First-principles data

N in C2/c, #15 (under 4 GPa) was studied in rVV10, where its unit cell dimension a equals 5.549 Å, its length of lattice vector b equals 3.482 Å, its unit-cell parameter c equals 6.363 Å, its density ρ equals 1.629 g cm⁻³, its average nearest-neighbor distance ⟨dNN⟩ equals 1.103 Å and its distance from nitrogen to the closest atom in its first coordination shell equals 1.103 Å. When N2 (solid) at ambient pressure is measured, the density is 1.026 g/cm³ (solid nitrogen, cryogenic).
Within hybrid DFT (HSE06), LiYS2 in I41/amd is found to have a unit cell dimension a of 5.413 Å, a unit-cell parameter c of 11.17 Å, a density ρ of 3.245 g cm⁻³ and an average nearest-neighbor distance ⟨dNN⟩ of 2.708 Å.
Within r2SCAN+D3(BJ), Sb2Se2Te in Cm, #8 is found to have a unit cell dimension a of 7.124 Å, a length of lattice vector b of 4.111 Å, a unit-cell parameter c of 10.14 Å, a density ρ of 6.087 g cm⁻³, an average nearest-neighbor distance ⟨dNN⟩ of 2.901 Å and an average distance from Sb to its 6 nearest neighbors of 2.940 Å.
MgAgAs-type LuNiSb (under 8 GPa) was studied in DFT (r2SCAN), where its unit cell dimension a equals 6.090 Å, its density ρ equals 10.45 g cm⁻³, its average nearest-neighbor distance ⟨dNN⟩ equals 2.637 Å, its distance from lutetium to the closest atom in its first coordination shell equals 2.637 Å, its longest Lu bond length in the first coordination shell equals 2.637 Å and its ΔV/V0 equals -6.343 %. Measurements on LuNiSb (F-43m) at ambient pressure find a = 6.226 Å (295 K, powder X-ray diffraction).